Computed values

crystal	symmetry	case	method	result	experiment
CdMgSTe	P3m1	-	PBEsol	a-axis length 4.324 angstrom; c 7.049 angstrom; density ρ 4.311 g/cm^3; mean nearest-neighbour (NN) spacing 2.548 angstrom; closest atom–atom distance 2.434 angstrom	-
rhombohedral AgNi	R-3m	Zn replacing Ag, substituted fraction x = 1/16	PBE	a-axis length 2.733 angstrom; c 13.15 angstrom; ⟨dNN⟩ (dopant site, 12-fold coordination) 2.674 angstrom; per-atom volume change ΔV/V0 -0.967 %	-
orthorhombic AuCoSi2	Pmn2_1	-	PBE	a-axis length 3.525 angstrom; b lattice parameter 5.476 angstrom; c 5.926 angstrom; density ρ 9.060 g/cm^3; mean nearest-neighbour (NN) spacing 2.354 angstrom; closest atom–atom distance 2.322 angstrom	-
rhombohedral AsCd2Cl	R3m	(0001) biaxial strain ε∥ = +2.4%, ordered-cell indexing	PBEsol	a-axis length 4.509 angstrom; c 19.98 angstrom	-
hexagonal Hf5Zr	P-6m2	Ta replacing Hf (site 2 of 3), substituted fraction x = 1/20	PBEsol	a-axis length 3.150 angstrom; c 15.06 angstrom; ⟨dNN⟩ (dopant site, 12-fold coordination) 3.106 angstrom; per-atom volume change ΔV/V0 -0.808 %	-
tetragonal CSi3	P-4m2	-	r2SCAN	a-axis length 3.427 angstrom; c 5.000 angstrom	-
tetragonal As2Br3Ca6Cl3	P-4m2	I replacing Cl (site 2 of 2), substituted fraction x = 1/6	PBEsol	a-axis length 5.841 angstrom; c 11.52 angstrom; ⟨dNN⟩ (dopant site, 4-fold coordination) 3.047 angstrom; per-atom volume change ΔV/V0 1.846 %	-
In2GaAlSb4	R3m	-	PBE	a-axis length 4.549 angstrom; c 44.55 angstrom	-
tetragonal K2O6SbTa	P4/mmm	N replacing O (next to 2 Ta), 8.33% N-doped	r2SCAN	a-axis length 4.013 angstrom; c 7.919 angstrom; ⟨dNN⟩ (dopant site, 2-fold coordination) 2.038 angstrom; per-atom volume change ΔV/V0 1.486 %	-
monoclinic Si6TaW2	C2/m	-	r2SCAN	a-axis length 8.541 angstrom; b lattice parameter 3.228 angstrom; c 9.697 angstrom	-
Ga2Al2N3P	P3m1	S substituting for P, 1 in 4	PBEsol	a-axis length 3.301 angstrom; c 11.02 angstrom; ⟨dNN⟩ (dopant site, 4-fold coordination) 2.306 angstrom; per-atom volume change ΔV/V0 0.491 %	-
hexagonal As2CCa2Y2	P-6m2	-	r2SCAN	a-axis length 4.209 angstrom; c 11.83 angstrom	-
monoclinic Co2NiSi6	C2/m	Pt replacing Ni, substituted fraction x = 1/4	PBE	a-axis length 5.396 angstrom; b lattice parameter 5.392 angstrom; c 8.583 angstrom; ⟨dNN⟩ (dopant site, 8-fold coordination) 2.469 angstrom; per-atom volume change ΔV/V0 1.840 %	-
monoclinic Nb2W5	C2/m	-	PBEsol	a-axis length 9.541 angstrom; b lattice parameter 4.499 angstrom; c 5.277 angstrom; density ρ 16.28 g/cm^3; mean nearest-neighbour (NN) spacing 2.745 angstrom; angle β between the conventional lattice vectors a and c 95.84 degrees	-
trigonal Al2LaPb2	P-3m1	-	PBE	a-axis length 4.965 angstrom; c 6.794 angstrom	-
orthorhombic Al4As3P	Amm2	-	r2SCAN	a-axis length 3.979 angstrom; b lattice parameter 7.958 angstrom; c 11.25 angstrom	-
wurtzite ZnSe	P63mc	-	PBEsol	a-axis length 3.974 angstrom; c 6.530 angstrom; density ρ 5.369 g/cm^3; mean nearest-neighbour (NN) spacing 2.437 angstrom; closest atom–atom distance 2.437 angstrom	a = 3.996, c = 6.53 Å (hexagonal), density 5.266 g/cm³ (wurtzite)
c-elemental silicon	-	-	PBE	a-axis length 5.471 angstrom; density ρ 2.279 g/cm^3; mean nearest-neighbour (NN) spacing 2.369 angstrom; mean bond length at the Si site for 4-fold coordination 2.369 angstrom	a = 5.43 Å (298 K), density 2.33 g/cm³ (bulk)
CdZn3Se4	P-43m	Ga substituting for Cd, 1 in 4	PBEsol	a-axis length 5.749 angstrom; ⟨dNN⟩ (dopant site, 4-fold coordination) 2.484 angstrom; per-atom volume change ΔV/V0 0.199 %	-
Cd2Zn3O5	Cm	S substituting for O (site 2 of 5), 1 in 15	PBE	a-axis length 11.61 angstrom; b lattice parameter 3.418 angstrom; c 8.500 angstrom; ⟨dNN⟩ (dopant site, 4-fold coordination) 2.400 angstrom; per-atom volume change ΔV/V0 2.811 %	-
orthorhombic GeSi2Sn	Pmm2	-	PBEsol	a-axis length 4.053 angstrom; b lattice parameter 4.079 angstrom; c 5.792 angstrom	-
CaF2-type AuIn2	-	-	PBE	a-axis length 6.684 angstrom	a = 6.515 Å (fluorite type)
triclinic Al2GaP3	P1	Ge replacing Al (site 2 of 4), substituted fraction x = 1/8	PBE	a-axis length 3.907 angstrom; b lattice parameter 6.380 angstrom; c 10.29 angstrom; ⟨dNN⟩ (dopant site, 4-fold coordination) 2.440 angstrom; per-atom volume change ΔV/V0 0.592 %	-
orthorhombic H2NNa	Fddd	-	PBE	a-axis length 8.421 angstrom; b lattice parameter 8.726 angstrom; c 11.03 angstrom	a = 8.949, b = 10.456, c = 8.061 Å (on the paper's own axes)